Simulation summary

formula & space group & system & theory & work function Φ [eV] & measured \\
\hline
VPd2NiGe2 & P21/m & (001) surface, 21.6 Å film & GGA-PBEsol & 4.4 & - \\
Se2 Ta1 & R$\bar{3}$m & isolated sheet, 1 layer & LDA+SOC & 4.9 & Se2 Ta1 (P63/mmc): work function 5.5 eV (film, 4 layers, in-situ ultraviolet photoemission) \\
Hf2 N3 Y1 & - & (11$\bar{2}$0) thin film, about 10 Å thick (on the ordered crystal's own axes), with La for the outermost Y & SG4 & 2.5 & - \\
TaW5Mo6 & Immm & (001) surface, 20.1 Å film & GGA-PBEsol & 4.7 & - \\
La3 Rh1 Se2 & - & (001) thin film, about 9 Å thick (on the ordered crystal's own axes), with Te for the outermost Se & r²SCAN & 3.6 & - \\
Au1 Ca4 Zn1 & P4/mmm & (101) surface, 10.5 Å film & HSE & 2.8 & - \\
C5 Ta2 Zr3 & C2/m & (100) surface, 14.0 Å film & r²SCAN+SOC & 4.7 & - \\
PtAl2 & - & (311) film, about 7 Å thick, with Ni for the outermost Al & DFT-LDA & 4.5 & - \\